DFT results

## RhVO4 [Cmcm], (010) surface
r2SCAN+U results
E_vac − E_VBM: 6.98 eV

## Bi17GdSSe18Te17 [P1, No. 1], (100)-oriented surface
r2SCAN+rVV10 results
remark: may be polar
specific surface energy: 0.36 J m-2

## RuV3 [Fm-3m, No. 225]
r²SCAN results
remark: the magnetic order is undecided
net magnetic moment μ: 0.00 μ_B/atom

## Cu2S2SeSi [Cc, No. 9]
HSE06 results
computed bandgap energy: 2.24 eV

## AlCaLiN2 [P2/m, No. 10]
r2SCAN+U ΔSCF, scaled to measurement results
est. first 4f-to-5d transition energy of Ce(III) in absorption: 1.06 eV

## S23Zn24 [Pm, No. 6]
G0W0 with spin-orbit coupling results
computed bandgap energy: 3.39 eV

## AgF6Pd [P-1, No. 2]
r²SCAN results
V/N: 13.3 Å3/atom
measured: volume = 13.19 Å³/atom (diffraction)

## La2O7Zr2 pyrochlore, interstitial He
BEEF-vdW results
remark: in a cell of 22 atoms
He–host binding energy for a single guest atom: -0.97 eV
ΔV_rel(He_i): 3.3 Å^3

## N2O3Ti3 [Immm, No. 71]
HSE06 results
net magnetic moment μ: 0.00 μ_B/atom

## PrN2 [C2/c]
r²SCAN results
ΔE_f: -0.87 eV per atom

## Hf2Si4Ta3 [Pnma, No. 62]
r²SCAN results
ΔE_f: -0.80 eV per atom

## Ir2S4Zn [Fd-3m, No. 227], (100)-oriented surface, a different cut
r²SCAN results
remark: may be polar
specific surface energy: 1.22 J m-2